DFT results

According to DFT (r2SCAN), Sn7S2Se2Te3 (C2/m) has a formation energy from the elements of -0.33 eV atom⁻¹.

At the hybrid DFT (HSE06) level, W4TaHf (Cmmm) shows a V/N of 16.9 Å^3/atom.

According to DFT-PBEsol, zircon-type VBiO4 (ε = +1.6% along [100], all other strain components zero) has a lowest optical phonon frequency at Γ (imaginary shown as negative) of 65.44 cm⁻¹.

At the PBEsol+SOC level, Al4Fe3MnY2C2 (Fmmm) shows a mean density of states in a window of roughly ±0.4 eV centred on EF of 0.637 states/eV per atom.

In experiments on unstrained MgSe (zincblende, F-43m), the band gap is 4.0 eV. At the DFT (LDA) level, wurtzite MgSe (P63mc) (+1% biaxial strain in the (0001) plane) shows a calculated minimum direct energy gap of 2.231 eV.

At the PET-OMAD-S (machine-learned potential) level, Mg4SiGe (R-3m) shows a single-crystal elastic constant C44 of 38.64 GPa, a VRH Poisson's ratio of 0.196, a speed of sound (longitudinal, polycrystalline) of 6.289 km s⁻¹, a vt (polycrystal) of 3.867 km s⁻¹ and a θD from the mean sound velocity of 458.8 K.

According to r2SCAN+rVV10, PbCaNa2Cl6 (R3) has a V/N of 26.8 Å^3/atom.

As measured, unstrained TaNO (C2/m) has an optical gap of 2.15 eV (roughly, at an unstated temperature). According to WC, γ-TaNO (ε = -4.5% along [001], all other strain components zero) has a calculated band gap Eg of 2.18 eV.

According to DFT-PBEsol, V3B4 (Immm) (-2% uniaxial strain along [100]) has a lowest optical phonon frequency at Γ (imaginary shown as negative) of 255.9 cm⁻¹.

According to DFT-PBEsol, pyrite-type MgSe2 has a GH of 30.29 GPa, a Young's modulus (Voigt–Reuss–Hill average) of 76.76 GPa, a single-crystal elastic constant C11 of 98.05 GPa, a single-crystal elastic constant C12 of 33.37 GPa, a single-crystal elastic constant C44 of 28.99 GPa and an ω_max(Γ) of the simulation cell of 266.4 cm⁻¹.

According to EV93, GaIn3TeSeS2 (Pm) has a conduction-band effective mass of 0.41 m_0.

In experiments on unstrained SnS (Pnma), the volume is 24.54 Å³/atom (diffraction). According to hybrid DFT (HSE06), alpha-SnS (Pnma) ((001) biaxial strain, ε = +3%) has a V/N of 25.9 Å^3/atom.